Simulation summary

1. La3CeO4Cl4 (Pmm2): r2SCAN+U heat of formation -3.54 eV/atom
2. YMoON2 (P1): r2SCAN heat of formation -1.74 eV/atom
3. ScSi4B18C (C2/m): r2SCAN heat of formation -0.20 eV/atom
4. Mg5TaIr6 intermetallic (Immm): r2SCAN heat of formation -0.53 eV/atom
5. Sr3LaAl8 intermetallic (R3m): r2SCAN heat of formation -0.35 eV/atom
6. CaCoFeF6 (calcium cobalt iron fluoride) (P4_2nm): r2SCAN+U heat of formation -3.01 eV/atom
7. AgTeO3 (P2_1/c): r2SCAN heat of formation -0.80 eV/atom
8. NaCeCuTe3 (Cmcm): r2SCAN+rVV10 heat of formation -1.03 eV/atom
9. KTl2In3F12 (potassium thallium indium fluoride) (R-3m): r2SCAN heat of formation -2.66 eV/atom
10. La4Pd3Pt intermetallic (Pmm2): r2SCAN heat of formation -0.95 eV/atom
11. CsAg3Ca4Br12 (Im-3): r2SCAN+rVV10 heat of formation -1.70 eV/atom
12. cobalt triantimonide skutterudite: r2SCAN heat of formation -0.14 eV/atom [experimental value: formation enthalpy -66 kJ/mol (298 K, thermochemical tables)]